Computed values

A neutral W vacancy in TiWTaC3 [Imm2] (30-atom cell) was studied in PBE, where its electronic density of states near the Fermi level (within about 0.4 eV) equals 0.284 states/eV per atom.
Within optB88-vdW, a (0001) slab of Ru<sub>2</sub>Ir [P-3m1, no. 164] (6.6 Å thin film) (remark: doubtful: it includes the strain energy of another functional's geometry) is found to have a specific surface energy of 2.87 J m⁻².
Within PBE, ordered Mg<sub>0.5</sub>Hg<sub>0.5</sub>S [R3m, no. 160] is found to have a bulk modulus B<sub>0</sub> of 53 GPa.
Phosphorus-site selenium (Se<sub>P</sub>) (site 2 of 3) in Al<sub>3</sub>P<sub>2</sub>As [C222, no. 21] (dopant: Se, 25%) was studied in PBEsol, where its lattice constant a equals 5.569 angstrom, its b equals 16.66 angstrom, its lattice parameter c equals 5.584 angstrom, its mean distance between the dopant and its 4 nearest neighbours equals 2.532 angstrom and its ΔV<sub>atom</sub>/V<sub>atom</sub> equals 1.332 %.
When RhAl (Pm-3m) is measured, the formation enthalpy is -212.7 kJ/mol (powder, direct synthesis calorimetry). Within PBEsol, B2 RhAl (remark: doubtful: it includes the strain energy of another functional's geometry) is found to have an E<sub>f</sub> of -1.07 eV per atom.
Within r2SCAN, a (11-20) slab of ordered Ga<sub>0.5</sub>Al<sub>0.5</sub>Sb [P3m1, no. 156] (11.0 Å thin film) (remark: doubtful: it includes the strain energy of another functional's geometry) is found to have a specific surface energy of 0.53 J m⁻².
Within LDA, a (0001) slab of ZnAg<sub>3</sub> [P6<sub>3</sub>/mmc, no. 194] (4.6 Å thin film) (remark: doubtful: it includes the strain energy of another functional's geometry) is found to have a specific surface energy of 1.07 J m⁻².
Magnesium-site silver (Ag<sub>Mg</sub>) (site 1 of 4) in ordered Mg<sub>2</sub>Ge<sub>0.5</sub>Si<sub>0.5</sub>O<sub>4</sub> [Ima2, no. 46] (1/8 substitution) was studied in LDA (remark: doubtful: it includes the strain energy of another functional's geometry), where its substitution energy E<sub>sub</sub> equals 6.53 eV.
The (10-10) surface of Bi2Se [P-3m1] (7.2 Å film) was studied in PBEsol, where its avg. NN distance r<sub>NN</sub> equals 2.854 angstrom, its height difference between the highest and lowest nuclei in the film equals 7.573 angstrom and its smallest interatomic separation equals 2.707 angstrom.
Experiment gives Al2Se3 (defect wurtzite, P63mc) a band gap of 3.1 eV (300 K). Al<sub>2</sub>Se<sub>3</sub> [R3, no. 146] was studied in TPSS, where its computed largest energy gap near the Fermi level equals 1.306 eV and its computed highest occupied to lowest unoccupied eigenvalue gap equals 1.306 eV.
In experiments on bulk SiC (3C, F-43m), the band gap is 2.39 eV. A (110) slab of zinc-blende SiC (d<sub>slab</sub> = 6.2 Å, hydrogen termination) was studied in HSE06@PBE, where its computed energy band gap equals 3.43 eV.
Within PBE, the neutral iridium vacancy (V<sub>Ir</sub>) in post-perovskite CaIrO<sub>3</sub> (30-atom supercell) is found to have an avg. 1NN radial relaxation around the defect (+ outward, − inward) of 0.202 angstrom and a displacement d<sub>max</sub> of the most displaced host atom of 0.543 angstrom.